{"formula": "Y₂OsNiGe₄", "sg": "Amm2", "xc": "r2SCAN", "bulk modulus [GPa]": 111}
{"formula": "BaSr₂Ti₃O₉", "sg": "P4/mmm", "case": "(100) biaxial strain, ε = +3%", "xc": "PBEsol", "lowest optical phonon at the zone centre (negative if imaginary) [cm⁻¹]": -257.1, "mean electronic relative permittivity": 6.588, "long-wavelength refractive index (mean over directions)": 2.567}
{"formula": "Mn₄Ir₃PtSn₄", "sg": "P4̄3m", "case": "all spins aligned parallel", "xc": "optPBE-vdW", "net magnetic moment [μB per atom]": 1.2}
{"formula": "MnBiAsO₅", "sg": "P1̄", "xc": "r2SCAN", "volume [Å³ per atom]": 14}
{"formula": "FeRh₄ZnIn₂", "sg": "P4/mmm", "xc": "HSE06", "density of states within about 0.2 eV of the Fermi level [states/eV per atom]": 0.155, "spin polarisation near the Fermi level [%]": -26.38, "largest spin moment on one atom [μB]": 3.726}
{"formula": "ordered Si₂.₅Sn₁.₅C", "sg": "Cm", "case": "pressure: 10 GPa", "xc": "OFR2", "density of states within about 0.2 eV of the Fermi level [states/eV per atom]": 0.184}
{"formula": "Mn₃MoO₆", "sg": "R3̄", "xc": "GW (G0W0 from r2SCAN)", "computed band gap [eV]": 0.6}
{"formula": "Zr2PbP", "sg": "P63/mmc", "xc": "PET-OMat-S (machine-learned potential)", "volume [Å³ per atom]": 22}
{"formula": "zircon-type HfSiO₄", "case": "+0.5% [001] uniaxial strain", "xc": "HSE06", "lattice constant a [Å]": 6.550, "lattice constant c [Å]": 5.976, "density [g/cm³]": 7.010, "mean distance to the nearest neighbour [Å]": 1.703, "longest distance from Hf to its first shell of neighbours [Å]": 2.258, "mean transverse strain [%]": -0.150, "experiment": "HfSiO4 (zircon-type tetragonal, I41/amd): a = 6.572, c = 5.963 Å (earlier structure determination); unstrained HfSiO4 (hafnon (zircon type), I41/amd): density = 6.97 g/cm³"}
{"formula": "Ti₆NbAl₅", "sg": "P2/m", "case": "pressure: 4 GPa", "xc": "WC", "density of states within about 0.4 eV of the Fermi level [states/eV per atom]": 0.816}
{"formula": "Au₂CuAlTe₄", "sg": "Aem2", "case": "pressure: 1.5 GPa", "xc": "HSE06", "computed band gap [eV]": 0.0}
{"formula": "CdNiO2", "sg": "Pmmm", "xc": "r2SCAN", "largest spin moment on one atom [μB]": 1.640}